CsH2PO4 (P21/m)
functional: r²SCAN+D4
longitudinal speed of sound: 3.46 km/s
transverse speed of sound: 1.83 km/s
Debye temperature: 240 K

villiaumite (sodium fluoride)
functional: r²SCAN+rVV10
longitudinal speed of sound: 6.03 km/s
transverse speed of sound: 3.55 km/s
Debye temperature: 508 K
observed: longitudinal speed of sound 5.663 km/s (NaCl structure, polycrystal, derived from elastic constants and density, VRH average), transverse speed of sound 3.323 km/s (NaCl structure, polycrystal, derived from elastic constants and density, VRH average), Debye temperature 474.5 K (NaCl structure, from elastic constants, zero pressure)

rhombohedral bismuth(III) telluride
functional: rVV10
longitudinal speed of sound: 2.76 km/s
transverse speed of sound: 1.58 km/s
Debye temperature: 152 K
observed: longitudinal speed of sound 2.8 km/s (polycrystal, 300 K, resonant ultrasound), transverse speed of sound 1.55 km/s (polycrystal, 300 K, resonant ultrasound), Debye temperature 165 K (from elastic constants, ultrasound)

auricupride (AuCu3)
functional: vdW-DF3-opt2
longitudinal speed of sound: 4.20 km/s
transverse speed of sound: 1.98 km/s
Debye temperature: 278 K
observed: Debye temperature 285 K (calorimetric, low-temperature limit)

C40 vanadium disilicide
functional: OFR2
longitudinal speed of sound: 9.11 km/s
transverse speed of sound: 5.74 km/s
Debye temperature: 811 K
observed: longitudinal speed of sound 8.76 km/s (by ultrasonic measurement), transverse speed of sound 5.54 km/s (by ultrasonic measurement), Debye temperature 665 K (calorimetric, low-temperature specific heat)

rock-salt hafnium mononitride (Fm-3m, cubic)
functional: r²SCAN+D3
longitudinal speed of sound: 6.08 km/s
transverse speed of sound: 3.48 km/s
Debye temperature: 504 K
observed: Debye temperature 421 K (calorimetric)

cubic lutetium dihydride
functional: vdW-DF3-opt2
longitudinal speed of sound: 4.32 km/s
transverse speed of sound: 2.54 km/s
Debye temperature: 381 K
observed: Debye temperature 361 K

Mo2BC (Cmcm)
functional: SCAN
longitudinal speed of sound: 8.30 km/s
transverse speed of sound: 4.73 km/s
Debye temperature: 718 K
observed: Debye temperature 529 K (orthorhombic, polycrystal, calorimetric, computed per mole of Mo atoms, not per all atoms)